At the PET-OMat-S (machine-learned potential) level, TiNb2Pb (#131) shows an average volume per atom of 19.2 Å³ per atom. According to BEEF-vdW, Fe2Ni9Ge (#123) has an average volume per atom of 11.4 Å³ per atom. At the PET-OMAD-S (machine-learned potential) level, MgZnO2 (P3m1) (+3% uniaxial strain along [11-20]) shows an average volume per atom of 11.9 Å³ per atom. At the optPBE-vdW level, LaPd2Al2 (#129) (under biaxial strain of +0.5% in the (001) plane) shows an average volume per atom of 20.2 Å³ per atom. According to HSE06 hybrid DFT, Y2Pt2In (P4/mbm) has an average volume per atom of 22.0 Å³ per atom. According to DFT (PBEsol), Mg3TeSe2 (#71) (under biaxial strain of +1% in the (010) plane) has an average volume per atom of 22.4 Å³ per atom. At the rev-vdW-DF2 level, Hf3TiS4Se4 (#164) (under biaxial strain of +1% in the (0001) plane) shows an average volume per atom of 23.0 Å³ per atom. At the HSE06 hybrid DFT level, ilmenite-type MgSiO3 (under biaxial strain of +1.5% in the (11-20) plane) shows an average volume per atom of 8.9 Å³ per atom. In the lab, unstrained MgSiO3 (R-3) shows a volume of 8.75 Å³/atom (diffraction). According to DFT (PBEsol), CuCr5Se8 (#216) (under biaxial strain of -1.2% in the (001) plane) has an average volume per atom of 19.5 Å³ per atom. At the PET-OMat-S (machine-learned potential) level, YPd5Al4 (#123) shows an average volume per atom of 15.8 Å³ per atom. According to r2SCAN meta-GGA, ZrTiCo2 (#225) has an average volume per atom of 15.0 Å³ per atom. At the r2SCAN meta-GGA level, Li2PtH6 (#225) (-2% strain applied along the [110] axis) shows an average volume per atom of 8.1 Å³ per atom. According to TM, TiHfN2 (#166) (at 2 gigapascals) has an average volume per atom of 10.5 Å³ per atom. At the GFN1-xTB (tight binding) level, Ga2AlP3 (#8) shows an average volume per atom of 22.1 Å³ per atom. At the r2SCAN meta-GGA level, Mg2AgAlTe4 (I-42m) shows an average volume per atom of 32.2 Å³ per atom. According to rigid-ion Morse (force field), SrCaSiO4 (#63) (remark: doubtful: it relaxed to a cell whose proportions differ from the given one's by over 8%) has an average volume per atom of 11.8 Å³ per atom. Experiment gives SrCaSiO4 (Pna21) a volume of 13.21 Å³/atom (diffraction). According to MACE-MPA-0 (machine-learned potential), CuZnInSe3 (#8) has an average volume per atom of 24.8 Å³ per atom. At the r2SCAN meta-GGA level, V2NbGa2 (#127) shows an average volume per atom of 14.9 Å³ per atom. At the PET-OMAD-S (machine-learned potential) level, LiNbO2 (#194) (-3% strain applied along the [1-100] axis) shows an average volume per atom of 9.2 Å³ per atom. As measured, unstrained LiNbO2 (P63/mmc) has a volume of 9.66 Å³/atom (diffraction). At the DFT (PBEsol) level, Pb3HgS4 (P4/mmm) shows an average volume per atom of 24.4 Å³ per atom. At the DFT (PBEsol) level, CaSnS2 (P4/nmm) (started as Pmn21) shows an average volume per atom of 23.3 Å³ per atom. At the r2SCAN meta-GGA level, In5GaTe8 (I-4) shows an average volume per atom of 33.3 Å³ per atom. According to DFT (PBEsol), CrPt12Zn3 (#123) (under biaxial strain of -1.5% in the (001) plane) has an average volume per atom of 14.3 Å³ per atom. At the rev-vdW-DF2 level, W2Mo2Se3Te5 (#156) (under biaxial strain of -1.5% in the (0001) plane) shows an average volume per atom of 22.9 Å³ per atom. According to DFT (PBEsol), AgAuSn (F-43m) has an average volume per atom of 21.8 Å³ per atom. At the DFT (PBEsol) level, Ru3ZnSi2 (#123) (at 9 gigapascals) shows an average volume per atom of 12.2 Å³ per atom. At the r2SCAN meta-GGA level, RuPd3Ge4 (Pm) (+3% biaxial strain in the (001) plane) shows an average volume per atom of 16.2 Å³ per atom. According to r2SCAN+D3(BJ), C11H7AuIN (#2) (at 2 gigapascals) has an average volume per atom of 11.2 Å³ per atom. As measured, C11H7AuIN (P-1) at ambient pressure has a volume of 13.35 Å³/atom (296 K, diffraction). At the r2SCAN+D3(BJ) level, Br (#64) shows an average volume per atom of 31.3 Å³ per atom. As measured, Br (Cmce) has a volume of 32.25 Å³/atom (80 K, diffraction). At the DFT (PBEsol) level, Mg3CdSnO6 (#160) shows an average volume per atom of 13.3 Å³ per atom. At the r2SCAN meta-GGA level, BaCd2P2 (#164) shows an average volume per atom of 25.8 Å³ per atom. At the r2SCAN meta-GGA level, WCr10 (C2/m) shows an average volume per atom of 11.8 Å³ per atom.